{"compound": "Zn4S3Se", "space_group": "R-3m", "system": "at 1.5 GPa", "method": "PBE", "unit cell dimension a [Å]": 3.626, "c-axis lattice parameter [Å]": 35.85, "ρ_calc [g/cm3]": 5.329, "⟨dNN⟩ [Å]": 2.552, "mean Zn-site bond distance (CN = 6) [Å]": 2.572}
{"compound": "ordered Hf0.25Zr0.75O2", "space_group": "No. 21", "system": "under biaxial strain of +1.5% in the (001) plane", "method": "PBE", "electron effective mass m* [mₑ]": 0.67}
{"compound": "Pb2CdSn3Te6", "space_group": "P4/mmm", "system": "+1% uniaxial strain along [110]", "method": "PBE", "volume per atom [Å3/atom]": 33.7}
{"compound": "ordered InAs0.5Sb0.5", "space_group": "No. 115", "method": "PBE", "bulk modulus [GPa]": 42}
{"compound": "LiAgGa2S4", "space_group": "No. 121", "method": "PBEsol", "harmonic mean of the directional hole effective masses [mₑ]": 0.832}
{"compound": "NbMoSe2Te2", "space_group": "No. 187", "method": "optB88-vdW", "volume per atom [Å3/atom]": 25.1}
{"compound": "LiMg6MnO8", "space_group": "No. 123", "system": "under biaxial strain of +2% in the (100) plane", "method": "PBEsol", "net spin moment [μB/atom]": 0.25}
{"compound": "V13Cu3", "space_group": "P4/mmm", "method": "PBEsol", "near-Fermi-level density of states (DOS, window half-width ≈ 0.4 eV) [states/eV per atom]": 1.225}
{"compound": "orthorhombic ZnGeN2", "space_group": "No. 33", "system": "under biaxial strain of +3% in the (001) plane", "method": "MACE-MPA-0 (machine-learned potential)", "volume per atom [Å3/atom]": 12.4, "experiment": "unstrained ZnGeN2 (Pna21): volume = 11.40 Å³/atom (diffraction)"}
{"compound": "SnPb4Se5", "space_group": "No. 119", "method": "PBEsol", "near-Fermi-level density of states (DOS, window half-width ≈ 0.2 eV) [states/eV per atom]": 0.235}
{"compound": "SnSSe", "system": "nanosheet, fixed MoSSe cell", "method": "r2SCAN", "near-Fermi-level density of states (DOS, window half-width ≈ 0.2 eV) [states/eV per atom]": 0.622}
{"compound": "Hg7S4Se3", "space_group": "No. 160", "method": "Stillinger-Weber (force field)", "polycrystalline shear modulus in the Voigt-Reuss-Hill approximation [GPa]": 21.67, "Hill-averaged Young's modulus [GPa]": 58.10, "C11 [GPa]": 91.55, "C12 [GPa]": 47.80, "C13 [GPa]": 43.03, "C33 [GPa]": 95.37}
{"compound": "YTaO4", "space_group": "No. 115", "method": "rev-vdW-DF2", "theoretical bandgap [eV]": 2.34, "experiment": "YTaO4 (phase not stated): optical gap = 5.0 eV (luminescence excitation spectrum)"}
{"compound": "cinnabar-type HgSe", "space_group": "P3121", "system": "+1.5% biaxial strain in the (10-10) plane", "method": "PBEsol", "energy difference ΔE with respect to the unstrained lattice [meV/atom]": 1.743, "mean in-plane stress σ∥ (positive = tensile) [GPa]": 0.730}
{"compound": "Na2S", "space_group": "No. 194", "method": "PBEsol", "remark": "doubtful: it includes the strain energy of another functional's geometry", "energy per atom referenced to the Fm-3m structure [meV/atom]": 88.36}
{"compound": "wurtzite ZnO", "system": "under uniaxial strain of +2.4% in the [0001] direction", "method": "r2SCAN", "remark": "without LO-TO splitting", "ω_max(Γ) [cm⁻¹]": 544, "experiment": "ZnO (P63mc): highest zone-centre phonon = 552 cm⁻¹ (the silent B1 mode, at 10 K, by inelastic neutron scattering, on a single crystal)"}